| Crystal | Symmetry | System | Theory | Average volume per atom [Å^3/atom] | expt. |
|---|---|---|---|---|---|
| SrYSi₄ | I4̄m2 | - | MS-B86bl | 21.3 | - |
| Mn₂CoSn₃ | Cmmm | - | HSEsol | 19.9 | - |
| CoFeSb | P4/nmm | - | HISS | 16.1 | - |
| ScMo₂B₆ | P6/mmm | - | LAK | 9.2 | - |
| AuSbO₄ | I4̄ | - | HSE | 15.6 | - |
| SnGe₅ | P3m1 | at 6 gigapascals | SevenNet-l3i5 (machine-learned potential) | 23.4 | - |
| SrPt₄In | F4̄3m | - | rev-vdW-DF2 | 19.0 | - |
| Nb₃Mo₅ | Cmmm | - | GAM | 16.6 | - |
| YAgSe₂ | Pmm2 | - | GGA-PBEsol | 22.6 | - |
| Sc₃IrGa₂AlGe₂ | Amm2 | - | PET-OMAD-S (machine-learned potential) | 17.1 | - |
| SrMg₂N₂ | P3̄m1 | - | OFR2 | 14.2 | - |
| anticotunnite lithia | - | +1.6% uniaxial strain parallel to [100] | r²SCAN | 7.6 | unstrained Li2O (Fm-3m): volume 8.19 Å³/atom (diffraction) |
| NbV₂ | Fd3̄m | - | LDA | 14.4 | - |
| LaZrTaO₆ | P4₂nm | - | r²SCAN | 13.9 | - |
| Sc4In2GaN7 | R3m | - | PET-MAD-S 1.6+D3(BJ) (machine-learned potential) | 11.2 | - |
| Zr₄PdPt | P4/mmm | - | optB88-vdW | 20.1 | - |
| ZnCdAl2Ga2O8 | C2/m | - | MACE-MPA-0 (machine-learned potential) | 10.8 | - |
| BaSrMgAs₂ | Cm | - | LDA | 29.3 | - |
| rhombohedral selenium | R3̄ | at 8 gigapascals | vdW-DF3-opt2 | 21.0 | Se (R-3) at ambient pressure: volume 27.51 Å³/atom (diffraction) |
| Zr₅Cr | P4/mmm | - | r2SCAN+rVV10 | 21.4 | - |
| VAl5 | P6322 | - | r²SCAN | 14.9 | - |
| MgCd2Hg3Te6 | P3m1 | - | r2SCAN+rVV10+SOC | 34.3 | - |
| BaSr2GaO | P4/mmm | - | SevenNet-0 (machine-learned potential) | 29.2 | - |
| Ag₂HgSnSTe₃ | Cm | - | SG4 | 30.2 | - |